Calculated properties

[DFT-PBEsol] (010) monoclinic Sb4Se3Te3 surface (C2/m), d_slab = 4.1 Å: avg. NN distance rNN = 2.635 Å, film thickness (nucleus to nucleus) = 2.551 Å, shortest nearest-neighbor distance = 2.551 Å
[LAK] SnSSe (Imma), (110) surface, 8.0 Å film: ionization potential (IP) = 6.09 eV
[DFT (LDA)] (001) cubic MgO surface (Fm-3m), d_slab = 4.2 Å: ionization potential (IP) = 5.57 eV [expt.: MgO (Fm-3m): ionisation energy 9.1 eV (UPS)]
[DFT-PBEsol] NiCu2, (010) film, about 7 Å thick, with Au for the outermost Cu: E_vac − EF = 5.39 eV
[optB88-vdW] monoclinic HfGeZrTiO8 (Pm): hole effective mass mh* harmonically averaged over directions = 1.877 m_0
[MACE-MPA-0 (machine-learned potential)] (110) gamma-TiAl surface, d_slab = 11.9 Å: E_surf = 1.63 J m⁻²
[SevenNet-l3i5 (machine-learned potential)] (100) rutile SnO2 surface, d_slab = 9.7 Å: E_surf = 1.09 J m⁻²
[DFT-PBE] (11-20) rhombohedral InGaSbAs surface (R3m), d_slab = 6.6 Å: electron affinity χ = 4.55 eV
[AM05] LiPd2Sn, (110) film, ~9 Å thick, outermost Sn replaced by Zn: E_vac − EF = 3.70 eV
[DFT-PBEsol] (10-10) rhombohedral Ti2CN surface (R-3m), d_slab = 3.5 Å: avg. NN distance rNN = 1.982 Å, film thickness (nucleus to nucleus) = 2.126 Å, shortest nearest-neighbor distance = 1.950 Å
[DFT-r2SCAN] (110) monoclinic MnFeB8 surface (P2/m), d_slab = 7.5 Å: total magnetic moment per atom = 0.12 Bohr magnetons per atom
[DFT-PBE] (110) tetragonal TaRu2Al surface (P4/mmm), d_slab = 4.4 Å: E_vac − EF = 4.63 eV
[DFT-PBEsol] (110) β-Co surface, d_slab = 3.7 Å: E_surf = 2.90 J m⁻² [expt.: Co (Fm-3m): mean surface energy 2.282 J/m² (high temperature, near melting point)]
[DFT-PBEsol] tistarite (Ti2O3): formation enthalpy = -3.01 eV per atom [expt.: formation enthalpy -1520 kJ/mol (298 K)]
[DFT-PBEsol] cubic InGa3N4 (Pm-3m) (remark: doubtful: the cell and its end members may not have kept one structure): ΔH_mix relative to GaN (Fm-3m) and InN (Fm-3m) = 102.8 meV per atom
[DFT-PBE] (001) Co2Si-type Ni2Ge surface, d_slab = 7.3 Å: density of electronic states g(E) within roughly 0.2 eV on either side of the Fermi level = 0.621 states/eV per atom
[DFT-PBEsol] trigonal SrBi2O6 (P-31m): lattice parameter a = 5.581 Å, lattice constant c = 5.345 Å, crystallographic density Dx = 6.929 g cm⁻³, avg. NN distance rNN = 2.170 Å, mean separation ⟨d⟩ between bismuth and its 6 closest neighbors = 2.123 Å [expt.: a = 5.541, c = 5.34 Å (diffraction)]
[SevenNet-l3i5+D3(BJ) (machine-learned potential)] (010) monoclinic InAlPAs surface (Cc), d_slab = 4.1 Å: E_surf = 0.75 J m⁻²
[revPBE+D3(BJ)] SrCaPCl (P4/mmm) (remark: doubtful: it includes the strain energy of another functional's geometry): formation enthalpy = -1.71 eV per atom
[PBE+D3(BJ)] rhombohedral ReSSe (R3m), sheet, layer count 2 (remark: doubtful): E_vac − EF = 4.18 eV
[r²SCAN+D3(BJ)-ATM] cubic HfTa3C4 (Pm-3m), phosphorus on the carbon site (P_C) (next to 2 Hf and 4 Ta), on 1 of 16 sublattice sites: density of electronic states g(E) within roughly 0.4 eV on either side of the Fermi level = 0.298 states/eV per atom
[DFT-PBEsol] K5Sr2Bi3 (I4/mmm), (100) surface, 11.5 Å film: electron affinity χ = 2.61 eV
[PW91] MgZnO2 (P3m1), neutral O vacancy (next to 1 Mg and 3 Zn), 32-atom cell, from the pure elements (remark: doubtful: it includes the strain energy of another functional's geometry): formation enthalpy = 4.49 eV
[DFT (LDA)] Cu2ZnSnSe4 (I-42m), neutral Cu-on-Sn antisite, 32-atom cell, from the pure elements (remark: doubtful: it includes the strain energy of another functional's geometry): formation enthalpy = 1.61 eV